| Crystal | Space group | Case | Method | a-axis lattice constant [Å] | Lattice parameter c [Å] | Mass density [g cm⁻³] | ⟨dNN⟩ [Å] | Minimum first-shell distance around Y [Å] | Longest Y bond length in the first coordination shell [Å] | experimental value |
|---|---|---|---|---|---|---|---|---|---|---|
| YAgTe2 | P-421m | -2% uniaxial strain along [110] | DFT (PBEsol) | 6.838 | 4.776 | 6.723 | 2.875 | 2.936 | 3.176 | unstrained YAgTe2 (tetragonal, AgGdTe2 type, P-421m): density 6.45 g/cm³ (X-ray); unstrained YAgTe2 (P-421m): a = 7.126 Å |